Simulation summary

Mn3Pt (P63/mmc); HSE12s (remark: doubtful: a missing or small moment may come from starting with too little spin, or none); volume per atom 11.5 Å3/atom; vs measured: Mn3Pt (Pm-3m): volume 14.08 Å³/atom (diffraction)
In3Al2AsSb4 (R3m); HSE06 (remark: doubtful: the gap is so narrow that the bands may be inverted); electron effective mass 0.04 m_0
Zn7Se6Te (R3m); HSE06; calculated minimum vertical band gap 1.369 eV; hole conductivity effective mass (directional harmonic mean) 0.336 m_0
LaSBr (P4/nmm); r²SCAN+D3(BJ); calculated band gap 3.20 eV
MoMnFeAl (P4mm); PBEsol; average DOS within approximately ±0.2 eV of the Fermi level 0.453 states/eV per atom; average v_F 2.516 10⁵ m/s
NbW2CN2 (Cm); optB86b-vdW; calculated band gap 0.00 eV
Cs2Y2MgZnSe6 (Amm2); r2SCAN; one-third of the trace of the high-frequency dielectric tensor 4.694; static refractive index n(0) averaged over directions 2.167
CdHg3Se3Te (R3m); HSE12+SOC; volume per atom 30.3 Å3/atom
Ba4PoTe3 (Pm-3m), ε_biax = +0.8% in the (001) plane; TASK; calculated minimum vertical band gap 3.024 eV
Co3PtMn4 (Im-3m); PBEsol; magnetic moment per atom 2.12 Bohr magnetons per atom
Rb3K3TeS2Se3 (R3), +0.75% uniaxial strain along [1-100]; r2SCAN; volume per atom 37.3 Å3/atom
Ru2AlSi (Fm-3m); HSE06; calculated band gap 0.00 eV
TiNbAu (P4/nmm), +2.4% strain applied along the [100] axis; MS1; average DOS within approximately ±0.2 eV of the Fermi level 0.853 states/eV per atom; energy difference ΔE with respect to the unstrained lattice 3.579 meV per atom; uniaxial stress σ (positive in tension) 3.085 GPa
IBr3 (P-1); rVV10; volume per atom 34.6 Å3/atom
NaIn3P2Se2 (P-4m2); PBEsol; B_0 44 GPa
YScCu6 (P4/mmm); revTPSS; average DOS within approximately ±0.2 eV of the Fermi level 0.584 states/eV per atom